Calculated properties

PBEsol predicts that PbSnCdSe3 (I4mm) (on the lattice of PbSnCdS3) has a density of states within about 0.2 eV of the Fermi level of 0.106 states/eV per atom. PBE predicts that In (I4/mmm) has a density of states within about 0.2 eV of the Fermi level of 0.458 states/eV per atom and a mean Fermi velocity of 14.41 10⁵ m/s. PBEsol predicts that high-temperature tetragonal lanthanum cuprate (+1% [001] uniaxial strain) has a density of states within about 0.2 eV of the Fermi level of 0.157 states/eV per atom, an energy relative to the unstrained cell of 0.745 meV/atom and a uniaxial stress, positive in tension of 2.031 GPa. Experimentally, unstrained CaMnSi (P4/nmm) has an ordered moment of 3.27 μB (powder, for Mn, neutron diffraction). PBE gives tetragonal CaMnSi (P4/nmm, tetragonal) ([001] axis strained by +1.5%, remaining dimensions unchanged) a density of states within about 0.2 eV of the Fermi level of 0.713 states/eV per atom, a spin polarisation near the Fermi level of -14.54 % and a largest spin moment on one atom of 2.067 μB. vdW-DF-cx gives hexagonal Mg$_{7}$Sn (P$\bar{6}$m2, hexagonal) (in the unit cell of Mg$_{7}$Al) a density of states within about 0.2 eV of the Fermi level of 0.441 states/eV per atom. LDA gives hexagonal Sc$_{6}$NiTe$_{2}$ (P$\bar{6}$2m, hexagonal) a density of states within about 0.2 eV of the Fermi level of 1.287 states/eV per atom. PBEsol predicts that TlAlBi2 (P4/mmm) has a density of states within about 0.2 eV of the Fermi level of 0.481 states/eV per atom. r2SCAN gives cubic Ta (tantalum) (Im$\bar{3}$m, cubic) (pressurized to 8 GPa) a density of states within about 0.2 eV of the Fermi level of 1.217 states/eV per atom and a mean Fermi velocity of 6.407 10⁵ m/s.